At the PBEsol level, ordered Ga0.2Al0.8P0.2Sb0.8 [R3m] shows a lattice constant a of 4.256 Å, a lattice constant c of 52.17 Å, a density of 4.234 g/cm³, a mean distance to the nearest neighbour of 2.570 Å and a shortest distance between two atoms of 2.376 Å. At the PBE level, a neutral Ir vacancy in IrCo [R-3m] (under -1.5% of biaxial strain in the (0001) plane ({111} on the underlying cubic axes), 32-atom cell) (remark: not the ground state) shows a density of states within about 0.4 eV of the Fermi level of 1.430 states/eV per atom, a spin polarisation near the Fermi level of -18.84 %, a net spin moment of the cell of 27.5 μB and a largest spin moment on one atom of 1.651 μB. In experiments on HfTiO4 (orthorhombic, Pbcn), the optical gap is 3.42 eV (film, annealed, indirect allowed transition, XPS Hf:Ti 0.38:0.62, optical absorption). According to r²SCANh, HfTiO4 [P21] has a calculated band gap of 3.74 eV. According to SevenNet-l3i5 (machine-learned potential), ordered Sn0.5Ge0.25Si0.25 [P3m1] has a formation energy of 0.13 eV per atom. At the r²SCAN+rVV10 level, a neutral K-site vacancy in perovskite KNiF3 [Pm-3m] (40-atom cell, from the pure elements) shows a formation energy of 5.51 eV. According to LDA, substitutional Te on the P site in MoP [P3m1] (1 in 18) has a density of states within about 0.4 eV of the Fermi level of 0.402 states/eV per atom. According to r2SCAN, B11 TiAg [P4/nmm] has a density of states within about 0.2 eV of the Fermi level of 0.382 states/eV per atom and a mean Fermi velocity of 4.680 10⁵ m/s. At the optB88-vdW level, substitutional Ge on the Si site in CoNiSi4 [P4/mmm] (under -1% of biaxial strain in the (001) plane, 1 in 16) (remark: doubtful: it includes the strain energy of another functional's geometry) shows a substitution energy of 0.79 eV. According to RPBE, As substituting for S (site 1 of 2) in Zn3S2Se [P21] (1 in 8) has a calculated widest gap near the Fermi level of 1.397 eV and a calculated gap between filled and empty levels of 0.000 eV. At the r2SCAN level, neutral Te on the Nb site in NbWTe4 [P-6m2] (24-atom cell) shows a density of states within about 0.4 eV of the Fermi level of 0.376 states/eV per atom. According to PBE, a neutral Cu interstitial in hcp Cu [P63/mmc] (36-atom cell) has a largest shift of a host atom of 1.230 Å. At the PBEsol level, ThGeO4 [I41/amd] shows an elastic constant C44 of 52.28 GPa, a highest zone-centre vibration of the computed cell of 803.5 cm⁻¹, a Poisson's ratio (Hill average) of 0.352, a longitudinal speed of sound in a polycrystal of 5.779 km/s, a transverse speed of sound in a polycrystal of 2.764 km/s and an elastic Debye temperature of 381.6 K. According to r2SCAN, a substitutional Ge dopant in a sheet of C (1 in 32) has a lattice constant a of 2.471 Å, a height between the outermost atoms of 1.572 Å, a mean distance from the doped site to its 3 nearest neighbours of 1.859 Å and a change in area per atom of 1.195 %. According to rev-vdW-DF2, the (010) facet of SnGeSb2Se2Te3 [Cm] (11.8 Å film) (remark: doubtful: it includes the strain energy of another functional's geometry) has a surface energy of 0.28 J/m². According to r2SCAN, a neutral C interstitial in ordered W0.5Mo0.5N [P3m1] (36-atom cell) has a density of states within about 0.4 eV of the Fermi level of 0.414 states/eV per atom. At the BLYP level, cubic Rb2S shows a calculated widest gap near the Fermi level of 1.973 eV and a calculated gap between filled and empty levels of 1.973 eV. According to HSE06, CdMgSSe [P3m1] has a calculated widest gap near the Fermi level of 2.727 eV and a calculated gap between filled and empty levels of 2.727 eV. According to SCAN, neutral Al on the Sc site in LuInScAlO6 [R3] (40-atom cell, from the pure elements) (remark: doubtful: it includes the strain energy of another functional's geometry) has a formation energy of 2.12 eV. Measurements on SrSnO3 (Pnma) find an ionisation energy of 7.923 eV (film, 11 nm, in situ UPS). At the HSE06@PBE level, the (001) facet of orthorhombic SrSnO3 [Pnma] (8.7 Å film) shows an ionization energy of 7.18 eV. At the HSE06@PBE level, neutral Si on the Ge site in ordered Ge1.5Si1.5N4 [P-6] (28-atom cell) shows a calculated widest gap near the Fermi level of 4.602 eV and a calculated gap between filled and empty levels of 4.602 eV. According to PBEsol, the (100) surface of SnGeO4 [Pmn21] (7.7 Å film) has a mean distance to the nearest neighbour of 1.902 Å, a distance between the film's outermost nuclei of 6.682 Å and a shortest distance between two atoms of 1.766 Å. At the PBE level, TiNbSi4 [F222] shows a density of states within about 0.2 eV of the Fermi level of 0.263 states/eV per atom. At the PBE level, a two-dimensional structure of TaSe2 shows a work function of 5.39 eV. According to PBE, CuFeHf2O6 [R3] has a largest spin moment on one atom of 3.722 μB. At the r2SCAN level, a (110) film of SrCaPBr (about 9 Å thick (on the ordered crystal's own axes)) shows an ionization energy of 3.39 eV. At the r²SCAN+D3(BJ) level, a sheet of PbF4 [I4/mmm] (1 layer) shows an electron effective mass of 0.98 electron masses. According to rev-vdW-DF2, a two-dimensional structure of Si3C5 [Cm] (2 layers) (remark: doubtful) has an ionization energy of 5.05 eV. At the PBEsol level, the (100) facet of alpha-CsHF2 (6.1 Å film) shows an ionization energy of 7.62 eV. In the lab, Sb2Se3 (Pnma) shows a volume of 27.09 Å³/atom (diffraction). According to PBE+D3(BJ), Sb2Se3 [Pnma] has a volume of 26.4 Å³ per atom. At the r2SCAN level, the (11-20) surface of Y2GaInN4 [R-3m] (5.0 Å film) shows a mean distance to the nearest neighbour of 2.121 Å, a distance between the film's outermost nuclei of 3.421 Å and a shortest distance between two atoms of 1.887 Å. According to PBEsol, ordered GaAs0.2Sb0.8 [I-4] has a formation energy of -0.15 eV per atom. According to LDA, the (001) surface of RuCoAl2 [P21] (9.3 Å film) has a mean distance to the nearest neighbour of 2.395 Å, a distance between the film's outermost nuclei of 7.704 Å and a shortest distance between two atoms of 2.344 Å.